[DFT (LDA)] PtPdSi2 (space group P21/m): theoretical energy band gap = 0.00 eV
[DFT (LDA)] Ni3Ag3Sn2 (space group Pmm2): theoretical energy band gap = 0.00 eV
[DFT-r2SCAN] MoReS3Se (space group P3m1, no. 156), under uniaxial strain of -3% in the [1-100] direction: theoretical energy band gap = 0.00 eV
[DFT-r2SCAN] HfVB2 (space group Pmn21, no. 31), at the lattice parameters of HfTiB2: theoretical energy band gap = 0.00 eV
[DFT-PBE] Sr2RuNbO6 (space group P4/mmm, no. 123), under uniaxial strain of +1% in the [110] direction: theoretical energy band gap = 0.00 eV
[HSE06@PBE] HfGe2N4 (space group R3m): theoretical energy band gap = 2.14 eV
[DFT-PBEsol] KSbS2 (space group C2/c, no. 15), strained +1.12% in shear between [001] and [010]: theoretical energy band gap = 1.37 eV; vs experiment: unstrained KSbS2 (C2/c): band gap = 1.67 eV (polycrystal, 300 K, database entry flagged as not calculated)
[GW (G0W0 from PBE)] orthorhombic perovskite RbNbO3: theoretical energy band gap = 3.50 eV
[GW (G0W0 from PBE)] HfTiO4 (space group P4/nbm): theoretical energy band gap = 4.75 eV; vs experiment: HfTiO4 (orthorhombic, Pbcn): optical gap = 3.42 eV (film, as deposited, indirect allowed transition, XPS Hf:Ti 0.48:0.52, optical absorption)
[DFT-HSE06] ScI3 (space group P-31m, no. 162): theoretical energy band gap = 2.85 eV
[HSE06@PBE] ZnPtF6 (space group R-3, no. 148), under uniaxial strain of +0.5% in the [11-20] direction: theoretical energy band gap = 4.33 eV
[SCAN] HfMoN2 (space group P-3m1, no. 164), under uniaxial strain of +1.5% in the [1-100] direction: theoretical energy band gap = 0.00 eV
[DFT-PBE] Zn2SSe (space group Cm, no. 8): theoretical energy band gap = 1.68 eV
[PW91] TiTaFe2 (space group Fm-3m, no. 225): theoretical energy band gap = 0.00 eV
[HSE06@PBE] YGaAl2O6 (space group R32, no. 155), R3-ordered, unlike-pair fraction 75%: theoretical energy band gap = 5.46 eV
[r²SCAN0+D4] Li2N2S3O3 (space group C2): theoretical energy band gap = 2.06 eV